{"compound": "Ga3AlO6", "space_group": "Cm", "method": "rSCAN", "hole effective mass (harmonic mean over directions) [m₀]": 3.382}
{"compound": "AgAlOSe", "space_group": "#160", "method": "PBE+D3", "remark": "doubtful: it includes the strain energy of another functional's geometry", "formation enthalpy [eV per atom]": -1.11}
{"compound": "CoRh2O4", "space_group": "Fd-3m", "method": "RPBE+U", "magnetization M [Bohr magnetons per atom]": 0.43}
{"compound": "AuAg2CuIn", "space_group": "#160", "system": "P = 2 GPa", "method": "DFT (PBEsol)", "remark": "doubtful", "electronic DOS in a window of about ±0.2 eV centered on the Fermi energy [states/eV per atom]": 0.266}
{"compound": "SiO2", "space_group": "#180", "system": "-1.2% isotropic strain within the (10-10) plane", "method": "HSE06@PBE", "computed band gap [eV]": 7.56, "measured": "unstrained SiO2 (quartz, P3121): band gap = 9.0 eV (approximate)"}
{"compound": "Ga3Al3P5As", "space_group": "#156", "system": "-0.5% isotropic strain within the (0001) plane", "method": "DFT (PBEsol)", "computed E_g^dir [eV]": 1.404}
{"compound": "CsMnI3", "space_group": "P63/mmc", "system": "+2% biaxial strain in the (0001) plane", "method": "DFT (PBEsol)", "maximum spin magnetic moment on a single atom [Bohr magnetons]": 4.322, "measured": "unstrained CsMnI3 (P63/mmc): ordered moment = 3.7 μB (powder, for Mn, neutron diffraction)"}
{"compound": "baddeleyite-type TiO2", "space_group": "#14", "system": "P = 10 GPa", "method": "DFT (PBE)", "average volume per atom [Å³/atom]": 9.4, "measured": "TiO2 (P21/c) at ambient pressure: volume = 8.68 Å³/atom (diffraction)"}